Computed values

| Crystal | Space group | Method | Remark | ΔHf [eV atom⁻¹] | experimental value |
|---|---|---|---|---|---|
| LiGaO2 | Pna21 | GGA-PBEsol | - | -2.1 | - |
| LaFeO3 | R-3c | WC | doubtful: it includes the strain energy of another functional's geometry | -2.5 | LaFeO3 (Pnma): formation enthalpy -1351 kJ/mol, or -2.801 eV/atom (compiled experimental thermochemistry) |